First-principles data

As measured, CdGeP2 (I-42d) has a band gap of 1.8 eV. When chalcopyrite CdGeP₂ [I4̄2d] is calculated with r2SCAN+rVV10, the calculated band gap Eg is 1.3 eV.
We ran r2SCANh on GaSiO₃ [I4₁/a] (remark: without LO-TO splitting) and found that its maximum zone-center phonon frequency (no LO-TO splitting) is 1184 1/cm.
When LiMg₃Pb₂ [Pn3̄m] is calculated with GGA-PBEsol, the intrinsic (phonon-limited) resistivity along the easy transport direction at 300 K is 35.42 μΩ·cm, the ratio of the largest to the smallest principal resistivity is 1.00, the ρph(77 K) from Ziman's resistivity formula is 6.25 μΩ·cm, the temperature coefficient of the phonon-limited resistivity at 300 K is 0.360 % per K, the Drude transport lifetime τtr at T = 300 K is 8.8 fs and the unscreened plasma energy ħω_p calculated with the PBEsol functional is 3.96 eV.
When Cd₂Si₂As₃P [C2] is calculated with HSE06 with spin-orbit coupling where it matters, averaged at 300 K, over all directions, the ⟨mh*⟩ (HSE06) is 0.32 m₀.
When In2AlP3 [I-4m2] is calculated with phonons at Γ and the response to a field (r2SCAN), the static dielectric constant used in AMSET is 11.4 and the effective polar phonon energy is 45 meV.
We ran r²SCAN on Au₅Si₂ [Cmcm] and found that its second-highest principal plasma energy divided by the highest is 0.99, its flat-surface absorptance averaged over the solar spectrum is 28 %, its visible light transmittance of a film 200 nm thick is 0.00 %, its negative of the ratio of the real to the imaginary part of the permittivity at 555 nm is 0.81, its reflectance R at λ = 555 nm is 65 % and its polarization-dependent reflectance difference (555 nm) is 9 points.
When Na2CuO2 [Immm] is calculated with r²SCAN, the modulus of elasticity in shear is 26 GPa and the modulus of elasticity is 70 GPa.
In the lab, BaAg2SiSe4 (tetragonal, I-42m) shows a band gap of 1.83 eV. When BaAg₂SiSe₄ [I222] is calculated with r²SCAN, the calculated band gap Eg is 0.8 eV.
We ran r²SCAN on UPu₆O₁₂ [R3̄] and found that its largest atomic magnetic moment is 4.19 μ_B, its spontaneous magnetization is 1.21 T, its absolute DOS spin polarization at EF is 100 % and its magnetic energy difference ΔE = E_other − EFM (lowest-energy other order) is 6 meV per magnetic atom.
We ran r²SCAN on a (210)-oriented surface of ZrCoGe [Pnma] and found that its work function Φ is 4.2 eV.
We ran r²SCAN on CdZn₃O₄ [P3m1] and found that its phonon thermal conductivity κph in the direction where it is highest, from the Boltzmann equation with r2SCAN at 300 K is 15.49 W/(m·K).
When MgPt₅P [P4/mmm] is calculated with LDA, the 58.4 nm reflectivity calculated with time-dependent DFT is 17.7 %, the 30.4 nm reflectivity calculated with time-dependent DFT is 2.03 %, the TD-DFT optical penetration depth δp at λ = 58.4 nm is 6.2 nm and the TD-DFT optical penetration depth δp at λ = 30.4 nm is 11.3 nm.
We ran r²SCAN on BiNiIO₆ [P3̄1c] and found that its D_calc is 7.03 g/cm3, its energy relative to competing phases is -22 meV per atom and its cohesive energy is 3.65 eV/atom.
We ran r²SCAN on GdIr [Cmcm] (remark: with spin-orbit coupling) and found that its energy relative to competing phases is 57 meV per atom.
We ran Boltzmann equation in r2SCAN on stannite-type CuZn₂GaSe₄ and found that its r2SCAN BTE coherent share of κ_lat at 300 K is 2.00 %, its highest-to-lowest directional ratio of lattice thermal conductivity κl at 300 K obtained by solving the BTE with r2SCAN force constants is 1.08, its minimum over directions of the lattice thermal conductivity κl at 300 K from r2SCAN Boltzmann transport is 9.17 W/(m·K), its ⟨Γ/ω⟩ (phonon BTE, r2SCAN, 300 K) is 1.40 % and its isotropic average of the lattice thermal conductivity at 300 K at the r2SCAN level is 9.42 W/(m·K).
When Ti₃VC₄ [Cmmm] is calculated with r2SCAN, for the best-conducting or the mean polarisation (remark: above a zero of ε1 at 1.03 eV that is too damped to count), the lowest plasmon energy for the most conductive or the average polarisation is 12.22 eV.
When Sc₂HfN₂ [Immm] is calculated with r²SCAN, the E_f is -1.7 eV/atom.
We ran r²SCAN on a (110)-oriented surface of Be₂GeSiAs₄ [I4̄] and found that its surface energy is 1.0 J/m2.
We ran r2SCAN+rVV10 on Y₃Pd₂Au₃ [P6̄2m] and found that its K0 is 104 GPa.
We ran HSE on Lu₂WO₆ [P2/c] (temperature: 300) and found that its κL along c at 300 K (HSE06, phonon BTE) is 4.34 W/(m·K).
When PbTi₂O₅ [Pmmn] is calculated with r²SCAN, the E_f is -2.8 eV/atom.
Experiment gives Cu2CdGeS4 (Pmn21) a band gap of 2.05 eV (orthorhombic wurtzite-like, quoted from earlier experiment). When wurtzite-stannite Cu₂CdGeS₄ [Pmn2₁] is calculated with DD-RSH-CAM with spin-orbit coupling, the calculated band gap Eg is 2.2 eV.
When a (112̄2)-oriented surface of Mn₅Ga₃ [P6₃/mcm] is calculated with r²SCAN, the work function Φ is 4.3 eV.
We ran G₀W₀@r2SCAN, with spin-orbit coupling where it matters, averaged at 300 K, over all directions on CaIn2P2 [P63/mmc] and found that its average effective mass of holes in one-shot GW is 0.244 m₀.
We ran r2SCAN+rVV10 on Fe₅Al₆ [Immm] and found that its E_f is -0.2 eV/atom.
When LiAlS₂ [Pna2₁] is calculated with r²SCAN, the lattice thermal conductivity κa at 300 K from r2SCAN BTE calculations is 16.57 W/(m·K), the b-axis κl at T = 300 K obtained by solving the BTE with the r²SCAN functional is 15.63 W/(m·K), the lattice thermal conductivity κL in the c direction at 300 K from the phonon BTE with the r2SCAN functional is 18.48 W/(m·K), the phonon mean free path at which the normalized cumulative κL reaches 0.5 (BTE with r2SCAN, T = 300 K) is 143.2 nm, the isotopically pure average lattice thermal conductivity at 300 K (r2SCAN, BTE) is 17.11 W/(m·K) and the relative weight of four-phonon processes in the scattering of heat-conducting phonons at 300 K (r2SCAN Boltzmann transport) is 11.0 %.
When Na3GaS3 [P21/c] is calculated with r²SCAN (remark: without LO-TO splitting), the maximum zone-center phonon frequency (no LO-TO splitting) is 393 1/cm.
We ran r²SCAN on Hf2Ag [I4/mmm] and found that its net spin moment is 0.0 μ_B/atom.
When Zr₃Sn₄Sb₂ [C2] is calculated with r2SCAN, with independent particles, the k_film(365 nm) is 3.03 and the n (film, λ = 365 nm) is 2.73.
When Pb₂TiO₄ [P4₂/mbc] is calculated with r²SCAN (remark: without LO-TO splitting), the maximum zone-center phonon frequency (no LO-TO splitting) is 656 1/cm.
We ran Meep, on r2SCAN on perovskite SrIrO3 [Pnma] and found that its WGP ER (λ = 365 nm) is 9.4 dB and its TM transmittance of the wire-grid polarizer at 365 nm is 62 %.
When AgHg₂AlS₄ [I4̄] is calculated with r2SCAN+rVV10, the calculated direct gap Eg^dir is 0.84 eV.